[HSEsol] 2H-SiC [P63mc], (10-10) surface, 8.0 Å film, hydrogen-capped: ionization energy = 5.6 eV
[HSEsol] HfO₂ (hafnium oxide) [P2₁2₁2, no. 18], (010) slab, 7.7 Å thick layer: ionization energy = 4.8 eV
[DFT-PBEsol] ScZnAlO₄(112̄0) surface [R3m, no. 160], 4.8 Å thick layer: ionization energy = 5.8 eV
[DFT-r2SCAN] InAlPSb [R3m], (11-20) surface, 8.5 Å film: ionization energy = 5.3 eV
[DFT-PBEsol] GaAlNP [Cm], (010) surface, 7.0 Å film: ionization energy = 4.9 eV
[PBEsol+D3(BJ)] MgSiAs₂ (magnesium silicon arsenide) [P3m1, no. 156], (112̄0) slab, 8.0 Å thick layer: ionization energy = 4.9 eV
[DFT-r2SCAN] K₂PtC₂(112̄0) surface [P3̄m1, no. 164], 10.2 Å thick layer: ionization energy = 2.2 eV
[MS2] GaP (gallium phosphide), (110) slab, 5.8 Å thick layer: ionization energy = 5.6 eV; vs measured: ionisation energy = 5.95 eV ((110) face)
[HSE06@PBE] LiAsSe₂(110) surface [C2/m, no. 12], 5.4 Å thick layer: ionization energy = 5.3 eV
[WC] ordered Ge₀.₈Si₀.₂(100) surface [C2/m, no. 12], H-terminated 5.8 Å slab: ionization energy = 4.8 eV
[DFT-PBEsol] Ga₂AsCl(100) surface [Pmn2₁, no. 31], 4.0 Å thick layer: ionization energy = 5.3 eV
[HSE06@PBE] InAlPAs(112̄0) surface [P3m1, no. 156], 6.1 Å thick layer: ionization energy = 5.7 eV
[SCAN] WS₃ (tungsten trisulfide) [P4/ncc, no. 130], atomically thin sheet, 1-layer-thick film: ionization energy = 6.0 eV
[DFT-PBE] Cs4PBr [R-3m], (11-20) surface, 6.2 Å film: ionization energy = 1.8 eV
[PBE+D3] SrCd2As2 [P-3m1], (0001) surface, 7.3 Å film: ionization energy = 4.1 eV
[AM05] YLuO₃(112̄0) surface [P6₃/mmc, no. 194], 3.6 Å thick layer: ionization energy = 4.9 eV